Computed values

compound & space group & expt. & functional & volume [Å³/atom] \\
\hline
Sr$_2$AuGe$_3$ & P6/mmm & - & r2SCAN & 25.1 \\
Ag2SiSeS2 & Cmc21 & - & r²SCAN+rVV10 & 22.1 \\
Bi3Ni2MnO3(PO4)3 & P-1 & - & r²SCAN+U & 12.6 \\
KCaMoReO$_8$ & P2/c & - & r2SCAN & 14.5 \\
PtHfO$_4$ & Imma & - & r2SCAN & 11.6 \\
Li3NiIr5Zn & Cm & - & PBEsol & 13.2 \\
LaSeS & P2$_1$/c & - & r²SCAN+rVV10 & 24.3 \\
NdClF2 & R-3m & - & rev-vdW-DF2 & 17.9 \\
titanium dioxide & P$\bar{3}$1m & TiO2 (P42/mnm): volume = 10.39 Å³/atom (diffraction) & HSE06 & 10.1 \\
NbVTe2Cl6O2F8 & Pm & - & r²SCAN+rVV10 & 18.1 \\
Ni$_3$Zn$_2$Ga & P$\bar{3}$m1 & - & r2SCAN & 11.7 \\
ZrGeO4 & I41/a & volume = 10.41 Å³/atom (diffraction) & HSE06 & 10.4 \\
ZnSb$_2$ & I4$_1$22 & - & r²SCAN+rVV10 & 27.3 \\
Ta$_4$WPd$_3$Se & P4/nmm & - & r2SCAN & 17.2 \\
Ti$_3$W$_2$ReSi$_{12}$ & C222 & - & r2SCAN & 13.5 \\
BaMoO$_3$ & P6$_3$/mmc & - & r2SCAN & 13.9 \\